First-principles data

According to DFT (PBEsol), N2Se2Sr5 (space group C2/m, No. 12) (at a pressure of 2 GPa) has a calculated electronic band gap of 0.71 eV.
According to GW (G0W0@HSE06), Al2As3Ga2Sb (space group R3m, No. 160) has a calculated electronic band gap of 1.24 eV.
At the hybrid DFT (HSE06) level, Sr2BaAsPO8 (space group R3m) shows a calculated electronic band gap of 6.32 eV.
At the DFT (r2SCAN) level, NbRuIrCu (space group Pmmm) shows a calculated electronic band gap of 0.00 eV.
At the DD-r2SCANH level, rutile MgF2 (space group P42/mnm) shows a calculated electronic band gap of 13.67 eV. In the lab, it shows a band gap of 12.4 eV (reflectance).
At the vdW-DF2 level, cubic perovskite potassium metatantalate (under +1.5% shear between [110] and [001]) shows a calculated electronic band gap of 2.10 eV. In the lab, KTaO3 (Pm-3m) shows a band gap of 3.5 eV (n-type).
According to DFT (PBEsol), AuCuPtSc (space group Pmmm, No. 47) (+2.25% biaxial (001) strain at constant perpendicular cell length) has a calculated electronic band gap of 0.00 eV.
At the hybrid DFT (HSE06) level, RuSZr6 (space group P-1, No. 2) shows a calculated electronic band gap of 0.00 eV.
At the v2-sregTM level, SSeV (space group Pm, No. 6) ((010)-layered antiferromagnetic order) shows a calculated electronic band gap of 0.00 eV.
At the BLYP level, FeW4 (space group I4/m, No. 87) shows a calculated electronic band gap of 0.00 eV.
At the hybrid DFT (HSE06) level, Cu2Lu2PbS6Sr (space group Amm2, No. 38) (under uniaxial strain of -1.5% in the [100] direction) shows a calculated electronic band gap of 2.59 eV.
According to r2SCAN+D3(BJ), STaTe3Zr (space group P3m1, No. 156) has a calculated electronic band gap of 0.00 eV.
At the DFT (PBEsol) level, Mo7Ta (space group P4/mmm, No. 123) shows a calculated electronic band gap of 0.00 eV.
According to DFT (PBEsol), H2O5V2 (space group C2/m, No. 12) ((001) biaxial strain, ε = -1.2%) has a calculated electronic band gap of 0.00 eV. When H2O5V2 (C2/m) is measured, the optical gap is 1.2 eV (nanostructure, absorption onset from reflectance).
At the LAK level, monoclinic tungsten diphosphide shows a calculated electronic band gap of 0.00 eV. In the lab, WP2 (Cmc21) shows a band gap of 0 eV (a metal, no gap).
According to r2SCAN-L, Ag2Al4CuNi (space group P3m1, No. 156) has a calculated electronic band gap of 0.00 eV.
According to WC, O6PbSnTi2 (space group Fm-3m, No. 225) (at a pressure of 8 GPa) has a calculated electronic band gap of 1.15 eV.
According to DFT (LDA), TaV2Si6 (space group C222) has a calculated electronic band gap of 0.00 eV.
At the DFT (PBEsol) level, Ga10La2Pt (space group I4/mmm, No. 139) shows a calculated electronic band gap of 0.00 eV.
At the hybrid DFT (HSE06) level, Al2CCr5N2 (space group R-3m, No. 166) ((11-20)-layered antiferromagnetic order) shows a calculated electronic band gap of 0.00 eV.
At the HISS level, C6CrMo2NbW2 (space group Cm, No. 8) shows a calculated electronic band gap of 0.00 eV.
According to hybrid DFT (HSE06), Pb3S2Te3Zn2 (space group Cm, No. 8) has a calculated electronic band gap of 1.02 eV.
According to AK13, Ba2O3Sr (space group C2/m, No. 12) (C2/m-type ordering) has a calculated electronic band gap of 3.79 eV.
At the hybrid DFT (HSE06) level, As2CuIrLa2O2 (space group P-4m2, No. 115) (-4.5% biaxial (001) strain at constant perpendicular cell length) shows a calculated electronic band gap of 0.00 eV.